Calculated properties

SiO2 (P6222)
functional: HSE
calculated band-gap energy: 7.5 eV
measured: SiO2 (amorphous, fused silica): band gap = 9.0 eV (298 K)

Ge2SnSiO8 (Pm), +0.5% biaxial strain in the (001) plane
functional: GGA-PBE
calculated band-gap energy: 1.7 eV

SnGeTe2 (P4/mmm, No. 123)
functional: PBEsol+SOC
calculated band-gap energy: 0.0 eV

GeSi3O8 (C2, No. 5)
functional: HSE06@PBE
calculated band-gap energy: 6.7 eV

Sr2SiMnO6 (P-3m1, No. 164)
functional: PBE0
remark: not the ground state
calculated band-gap energy: 4.5 eV

GaBAsBi (R3m, No. 160)
functional: rev-vdW-DF2
calculated band-gap energy: 0.0 eV

ZrWS3Te (P3m1, No. 156)
functional: LDA
calculated band-gap energy: 0.0 eV

Cd4Te3Se (P-43m), -0.5% biaxial strain in the (111) plane
functional: HSE
calculated band-gap energy: 1.0 eV

tau-boride Hf2Co21B6
functional: rVV10
calculated band-gap energy: 0.0 eV

ε-FeSi (P2_13, No. 198)
functional: GGA-PBEsol
remark: doubtful: the gap is so narrow that the bands may be crossed or inverted
calculated band-gap energy: 0.1 eV
measured: band gap = 0.06 eV (electrical transport)

FeCo2Ni4Au (Pmm2, No. 25), ε_biax = +2% in the (100) plane
functional: GGA-PBE
calculated band-gap energy: 0.0 eV

SnGe5N8 (R-3m, No. 166), under uniaxial strain of +1% in the [1-100] direction
functional: HSE06@PBE
calculated band-gap energy: 2.1 eV